DFT results

1. GeSSnTe$_3$ (P1): PET-MAD-S 1.6+D3(BJ) (machine-learned potential) θ$_D$^el 161.4 K
2. Li2PbS2Se (Cmc21): PET-OMAD-S (machine-learned potential) θ$_D$^el 197.8 K
3. Au$_4$Pd$_3$Sc$_2$ (C2/m): HSE06 E$_f$ -0.8 eV atom⁻¹
4. Ni2Si, (100) film, about 8 Å thick, with Pt for the outermost Ni: HISS vacuum work function 5.2 eV
5. Cd4HgS2Se3 (R3m): r2SCAN computed direct band gap 0.473 eV
6. AlSb (F-43m), Au substituting for Al, 1 in 27: RS-DDH computed largest eigenvalue gap in the neighborhood of the Fermi level 0.915 eV, cell spin magnetic moment 2 μB, largest single-site spin moment (m$_{max}$) 0.207 μB [experimental value: undoped AlSb (F-43m): band gap = 1.6 eV (300 K)]
7. ordered Mg$_{0.8}$Zn$_{0.2}$Se (R3m), (11-20) surface, d$_{slab}$ = 4.1 Å: r2SCAN surface formation energy 0.4 J m-2
8. AuMgSb (F-43m): r2SCAN E$_f$ -0.5 eV atom⁻¹
9. lanthanum zirconium oxide (La$_2$Zr$_2$O$_7$) (Fd-3m), Ru incorporated on the Zr sublattice, site fraction 1/8: HSE06 computed largest eigenvalue gap in the neighborhood of the Fermi level 2.221 eV, computed energy gap between occupied and unoccupied states 2.221 eV, cell spin magnetic moment 2 μB, largest single-site spin moment (m$_{max}$) 1.424 μB
10. Al$_3$Co$_2$PdZr$_3$ (P-62m), (10-10) surface, d$_{slab}$ = 18.0 Å: LDA vacuum work function 4.0 eV
11. Cr$_3$GaMn$_2$S$_8$ (R-3m), neutral Cr vacancy defect, 28 atoms/cell: PBEsol+DMFT largest persistent d-electron local moment in the paramagnet 4.465 μB, largest instantaneous d-shell magnetic moment 4.532 μB
12. Ag$_2$Cu$_3$ (P4/mmm), (100) surface, d$_{slab}$ = 4.2 Å: HISS electronic density of states near the Fermi level (within about 0.2 eV) 0.226 states/eV per atom
13. C$_3$Mo$_2$Nb$_2$ (C2/m), Hf incorporated on the Nb sublattice, site fraction 1/8: PBEsol electronic density of states near the Fermi level (within about 0.4 eV) 0.400 states/eV per atom
14. Cr3Si-type PtTi$_3$, Au incorporated on the Ti sublattice, site fraction 1/24: HSE06 (remark: doubtful: it includes the strain energy of another functional's geometry) substitutional energy -0.3 eV
15. Nb2NiAl3 (P63/mmc): PBEsol (remark: doubtful: the average over energy may be far from the value at the Fermi level itself, and can even change the other way) electronic density of states near the Fermi level (within about 0.4 eV) 0.486 states/eV per atom
16. Al$_8$Hf$_2$Ir (P4/mmm), neutral O interstitial, 33 atoms/cell: SCAN electronic density of states near the Fermi level (within about 0.4 eV) 0.346 states/eV per atom
17. hexagonal Sb$_2$Te, S incorporated on the Te sublattice (3-fold site), site fraction 1/12: r2SCAN+D3(BJ) substitutional energy -0.1 eV
18. RhCo (I41/amd): MACE-MPA-0 (machine-learned potential) average volume per atom 13 Å³ per atom
19. LaTlSeTe (R3m), (11-20) surface, 6.7 Å film: HSE12s+SOC computed direct band gap 1.641 eV
20. GeS$_7$Sb$_4$ (P-3m1), neutral S vacancy defect (site 1 of 4), 36-atom simulation cell, with respect to the elemental phases: r2SCAN+rVV10 (remark: doubtful: it includes the strain energy of another functional's geometry) E$_{form}$ 1.2 eV
21. Ag$_2$As$_2$Si (I-42d), (110) surface, d$_{slab}$ = 14.4 Å: sX-LDA conduction band minimum below the vacuum level 4.1 eV
22. magnesium monoxide (MgO): ωB97X computed energy gap 11.8 eV [experimental value: band gap = 7.8 eV]
23. W2B (I4/mcm), F substituting for B, 1 in 8: r2SCAN unit-cell parameter a 5.566 Å, c-axis lattice parameter 4.813 Å, average of the 10 shortest interatomic distances from the doping site 2.458 Å, relative variation of the volume per atom 1.307 %
24. Al$_{11}$FeLa (P-1), neutral Al vacancy defect (next to 12 Al, 1 Fe and 1 La), 26-atom simulation cell, with respect to the elemental phases: HSE06 (remark: doubtful: it includes the strain energy of another functional's geometry) E$_{form}$ 0.9 eV